Lu$_{2}$NO$_{6}$PSi [Cm]
functional: HSE06
volume: 12.2 Å³ per atom

sodium palladium aluminum arsenide NaPdAl$_{4}$As$_{2}$ [R-3m]
functional: r²SCAN
volume: 19.9 Å³ per atom

cubic O$_{3}$Y$_{2}$ [Ia-3]
functional: r²SCAN
volume: 14.9 Å³ per atom
experimental value: volume 14.90 Å³/atom (295 K, diffraction)

Br$_{2}$CsInO$_{3}$Se [P-1]
functional: HSE06
volume: 29.3 Å³ per atom

CsRbMgCd2Te4 [P212121]
functional: r²SCAN+rVV10
volume: 40.7 Å³ per atom

lithium tungsten nitride Li$_{2}$WN$_{2}$ [P6$_{3}$/mmc]
functional: r²SCAN
volume: 8.7 Å³ per atom

zinc scandium aluminum oxide Zn$_{2}$ScAlO$_{5}$ [P6$_{3}$/mmc]
functional: r²SCAN
volume: 11.0 Å³ per atom

Au$_{3}$P$_{6}$SiSn$_{4}$ [I-42m]
functional: r²SCAN+rVV10
volume: 21.4 Å³ per atom

Re$_{3}$CoOs intermetallic [Ama2]
functional: r²SCAN
volume: 13.7 Å³ per atom

rock-salt InTe
functional: r²SCAN+rVV10
volume: 29.6 Å³ per atom
experimental value: volume 29.22 Å³/atom (diffraction)

HgCl2 [P42/mnm]
functional: r²SCAN
volume: 28.8 Å³ per atom
experimental value: HgCl2 (Pnma): volume 27.37 Å³/atom (diffraction)

ScZrTc$_{3}$Ru intermetallic [P6$_{3}$mc]
functional: r²SCAN
volume: 16.7 Å³ per atom